Computed values

Zr3Ga2 [P4/mbm] | PET-OMat-S (machine-learned potential) | energy of formation -0.5 eV per atom
Ga3SbN4 [Amm2] | MACE-MPA-0 (machine-learned potential) | energy of formation 0.0 eV per atom
tetragonal hafnium dioxide | HSE06@PBE | calculated band gap 6.5 eV [measured: HfO2 (monoclinic, P21/c): band gap 5.7 eV]
SnGeSc4Se4Te4, 2D sheet | PBE (remark: doubtful) | electron affinity 4.7 eV
Mo2IrCo [P3m1] | LDA | net moment 0.1 μB per atom
HgS (mercuric sulfide) [P63mc] | rSCAN | volume 26 Å³ per atom [measured: HgS (F-43m): volume 25.05 Å³/atom (diffraction)]
LuAuGe [P63mc], +1% uniaxial strain along [0001] | PBEsol (remark: doubtful) | density of states within about 0.2 eV of the Fermi level 0.155 states/eV per atom
Mg2CrMoO8 [Amm2] | PBEsol | calculated smallest direct gap 2.583 eV